Calculated properties

Task: estimate the PET-MAD-S 1.6 (machine-learned potential) result for BaGeAs (#187) (remark: without LO-TO splitting).
Answer: maximum zone-center phonon frequency (no LO-TO splitting) 144 cm-1

Q: What does MACE-MPA-0 (machine-learned potential) give for Ba₂Sb₂Se₅ (#14) (remark: without LO-TO splitting)?
A: The maximum zone-center phonon frequency (no LO-TO splitting) is 219 cm-1.

Task: estimate the optB88-vdW result for TaAuCo (P63/mmc) (remark: without LO-TO splitting).
Answer: maximum zone-center phonon frequency (no LO-TO splitting) 218 cm-1

Q: What does MACE-MPA-0+D3(BJ) (machine-learned potential) give for ruthenium tetroxide (#15) (at 3 GPa) (remark: without LO-TO splitting)?
A: The maximum zone-center phonon frequency (no LO-TO splitting) is 944 cm-1.

Q: What does rVV10 give for CoAsS₄ (#12) (remark: without LO-TO splitting)?
A: The maximum zone-center phonon frequency (no LO-TO splitting) is 355 cm-1.

Q: What does DFT-PBEsol give for Mg2Hg3Te5 (I-4m2) (remark: without LO-TO splitting)?
A: The maximum zone-center phonon frequency (no LO-TO splitting) is 269 cm-1.

Task: estimate the DFT (LDA) result for aluminum monotelluride (#164) (remark: without LO-TO splitting).
Answer: maximum zone-center phonon frequency (no LO-TO splitting) 437 cm-1

Task: estimate the PBEsol+D3(BJ) result for magnesium germanium phosphide (#122) ([100]–[001] shear strain: +2.25%) (remark: without LO-TO splitting).
Answer: maximum zone-center phonon frequency (no LO-TO splitting) 396 cm-1

Task: estimate the HSE06+D3 result for ZrW2O8 (P-3m1) (remark: without LO-TO splitting).
Answer: maximum zone-center phonon frequency (no LO-TO splitting) 1072 cm-1
Measurements on ZrW2O8 (P213) find a highest zone-centre phonon of 1030 cm⁻¹ (powder, 298 K, Raman).

Q: What does DFT-PBEsol give for Ga7N2P2As3 (R3m) (+1.5% biaxial strain in the (0001) plane) (remark: without LO-TO splitting)?
A: The maximum zone-center phonon frequency (no LO-TO splitting) is 574 cm-1.

Q: What does DFT-r2SCAN give for Ni₄Mg₂AsP₃ (#38) ([100]–[001] shear strain: +3.6%) (remark: without LO-TO splitting)?
A: The maximum zone-center phonon frequency (no LO-TO splitting) is 480 cm-1.

Q: What does DFT-PBEsol give for Ga₃MgO (#221) (remark: without LO-TO splitting)?
A: The maximum zone-center phonon frequency (no LO-TO splitting) is 164 cm-1.

Q: What does DFT-r2SCAN give for Pb₅Sn₃Rh₄ (#215) (+2.4% strain along [110], no Poisson relaxation) (remark: without LO-TO splitting)?
A: The maximum zone-center phonon frequency (no LO-TO splitting) is 146 cm-1.

Task: estimate the vdW-DF-C09 result for delafossite CoPtO₂ ((0001) in-plane biaxial strain of +2.4%) (remark: without LO-TO splitting).
Answer: maximum zone-center phonon frequency (no LO-TO splitting) 708 cm-1
As measured, unstrained CoPtO2 (delafossite, R-3m) has a highest zone-centre phonon of 728 cm⁻¹ (A1g, highest of Raman-active modes only, Raman scattering).

Q: What does DFT-PBEsol give for Hg₃SSeTe (#44) (remark: without LO-TO splitting)?
A: The maximum zone-center phonon frequency (no LO-TO splitting) is 219 cm-1.

Task: estimate the DFT-HSE06 result for CaScAu2Ga2 (P-3m1) (at 4 GPa) (remark: without LO-TO splitting).
Answer: maximum zone-center phonon frequency (no LO-TO splitting) 239 cm-1

Task: estimate the DFT-PBEsol result for La₃As₂Se (#71) (remark: without LO-TO splitting).
Answer: maximum zone-center phonon frequency (no LO-TO splitting) 172 cm-1

Q: What does DFT-r2SCAN give for AlNbO4 (Pnc2) (+2.4% uniaxial strain along [100]) (remark: without LO-TO splitting)?
A: The maximum zone-center phonon frequency (no LO-TO splitting) is 874 cm-1.

Q: What does PET-OMat-S (machine-learned potential) give for double perovskite WCdBa₂O₆ (remark: without LO-TO splitting)?
A: The maximum zone-center phonon frequency (no LO-TO splitting) is 804 cm-1.
In experiments on it, the highest zone-centre phonon is 845 cm⁻¹ (powder, Raman).

Task: estimate the DFT-HSE06 result for Al₉CuRu₂ (#164) (remark: without LO-TO splitting).
Answer: maximum zone-center phonon frequency (no LO-TO splitting) 424 cm-1

Task: estimate the DFT-r2SCAN result for InAl5AsSb5 (P3m1) (remark: without LO-TO splitting).
Answer: maximum zone-center phonon frequency (no LO-TO splitting) 360 cm-1

Task: estimate the PET-MAD-S 1.6 (machine-learned potential) result for Al₂W₃Ti₃C₄ (#156) (remark: without LO-TO splitting).
Answer: maximum zone-center phonon frequency (no LO-TO splitting) 662 cm-1

Task: estimate the DFT-PBEsol result for Ga₃N₂P (#157) (remark: without LO-TO splitting).
Answer: maximum zone-center phonon frequency (no LO-TO splitting) 627 cm-1

Task: estimate the DFT-PBEsol result for AlGa₄As₂Sb₃ (#44) (remark: without LO-TO splitting).
Answer: maximum zone-center phonon frequency (no LO-TO splitting) 337 cm-1